{"compound": "cadmium zinc sulfide (Cd4ZnS5)", "space_group": "R3m", "system": "+2.4% biaxial strain in the (0001) plane", "method": "DFT-PBEsol", "electron effective mass [electron masses]": 0.12}
{"compound": "cobalt hafnium silicide (Co2HfSi2)", "space_group": "I4/mmm", "method": "DFT-PBEsol", "density of states within about 0.2 eV of the Fermi level [states/eV per atom]": 0.506}
{"compound": "Co3Pt4Cu5", "space_group": "P3m1", "system": "-1.5% uniaxial strain along [11-20]", "method": "EAM (force field)", "energy relative to the unstrained cell [meV/atom]": 1.195, "uniaxial stress, positive in tension [GPa]": -2.061}
{"compound": "TiPdNiAl", "space_group": "P-6m2", "system": "+2% biaxial strain in the (10-10) plane, other dimensions held", "method": "PET-OMat-S (machine-learned potential)", "energy relative to the unstrained cell [meV/atom]": 11.67, "mean in-plane stress, positive in tension [GPa]": 6.081}
{"compound": "radium tin chloride (RaSnCl6)", "space_group": "R-3", "method": "DFT-PBEsol", "electron effective mass [electron masses]": 0.61}
{"compound": "silver zinc silicide (Ag2ZnSi2)", "space_group": "C2/m", "method": "DFT-PBEsol", "lowest optical phonon at the zone centre (negative if imaginary) [cm⁻¹]": 47.72}
{"compound": "intermetallic Cr4Sn", "space_group": "I4/m", "method": "hybrid DFT (HSE06)", "volume [Å³ per atom]": 12.8}
{"compound": "H4MnAs3NS6", "space_group": "R3", "system": "+0.75% biaxial strain in the (0001) plane", "method": "DFT (r2SCAN)", "calculated band gap [eV]": 1.96, "measured": "unstrained H4MnAs3NS6 (R3): band gap = 2.08 eV (optical absorption edge)"}
{"compound": "NBT", "space_group": "R3", "system": "+2.4% biaxial strain in the (0001) plane", "method": "HSEsol", "calculated band gap [eV]": 3.84, "measured": "unstrained Na0.5Bi0.5TiO3 (alloy, R3c): optical gap = 3.03 eV (ceramic, direct-gap Tauc extrapolation, UV-visible Tauc plot)"}
{"compound": "Nb3Al", "space_group": "P4/mmm", "system": "+4.5% shear strain between [110] and [001]", "method": "PET-OMat-S (machine-learned potential)", "energy relative to the unstrained cell [meV/atom]": 5.850, "shear stress [GPa]": 2.459}
{"compound": "dicalcium stannate", "space_group": "I4/mmm", "method": "mBEEF", "volume [Å³ per atom]": 14.0, "measured": "Ca2SnO4 (Pbam): volume = 13.02 Å³/atom (diffraction)"}
{"compound": "intermetallic V4W3", "space_group": "I4/mmm", "method": "N12", "density of states within about 0.2 eV of the Fermi level [states/eV per atom]": 1.071}
{"compound": "Zr2PtSiGe", "space_group": "I4/m", "system": "on the lattice of Ti2PtSiGe", "method": "hybrid DFT (HSE06)", "density of states within about 0.4 eV of the Fermi level [states/eV per atom]": 0.294}
{"compound": "In3B3N4P2", "space_group": "P3m1", "method": "rev-vdW-DF2", "formation energy [eV per atom]": 0.08}
{"compound": "In4Se3", "space_group": "Pnnm", "system": "+1.8% shear strain between [010] and [001]", "method": "DFT (r2SCAN)", "energy relative to the unstrained cell [meV/atom]": 0.679, "shear stress [GPa]": 0.421}
{"compound": "intermetallic MgTiRh4Zn2", "space_group": "P4/mmm", "system": "P4/mmm order with 67% unlike pairs", "method": "DFT (r2SCAN)", "volume [Å³ per atom]": 13.8}
{"compound": "tantalum titanium bismuth antimonide (Ta2Ti2BiSb)", "space_group": "I4mm", "method": "PET-MAD-S 1.6 (machine-learned potential)", "bulk modulus [GPa]": 93}
{"compound": "C4H8Cl2N8Zn", "space_group": "P2_1/c", "system": "at 1.5 GPa", "method": "HSE06+D3(BJ)", "remark": "doubtful", "hole mass (harmonic mean over directions) [m_e]": 5.851}
{"compound": "intermetallic MnFe2Pt2Co5", "space_group": "P4/mmm", "method": "MACE-MPA-0 (machine-learned potential)", "shear modulus (Hill average) [GPa]": 69.21, "Young's modulus (Hill average) [GPa]": 184.0, "elastic constant C11 [GPa]": 227.0, "elastic constant C12 [GPa]": 134.7, "elastic constant C13 [GPa]": 171.8, "elastic constant C33 [GPa]": 208.7}
{"compound": "Mo3SnS2Se6", "space_group": "P-6m2", "method": "rev-vdW-DF2", "formation energy [eV per atom]": -0.54}
{"compound": "strontium magnesium zinc germanide (Sr4MgZn3Ge4)", "space_group": "C2/c", "method": "DFT (r2SCAN)", "density [g/cm³]": 4.738, "mean distance to the nearest neighbour [Å]": 2.798, "lattice constant a [Å]": 8.833, "lattice constant b [Å]": 15.31, "lattice constant c [Å]": 9.963, "β of the conventional cell [°]": 116.3}
{"compound": "DyCu2Si2", "space_group": "I4/mmm", "method": "DFT-PBEsol", "volume [Å³ per atom]": 15.3}
{"compound": "BaHSI", "space_group": "P6_3mc", "method": "DFT (r2SCAN)", "elastic constant C33 [GPa]": 26.63, "elastic constant C44 [GPa]": 8.36, "Poisson's ratio (Hill average)": 0.337, "longitudinal speed of sound in a polycrystal [km/s]": 2.772, "transverse speed of sound in a polycrystal [km/s]": 1.375, "elastic Debye temperature [K]": 141.8}
{"compound": "intermetallic CrAu2", "space_group": "I4/mmm", "system": "-1.2% uniaxial strain along [001]", "method": "hybrid DFT (HSE06)", "calculated band gap [eV]": 0.00}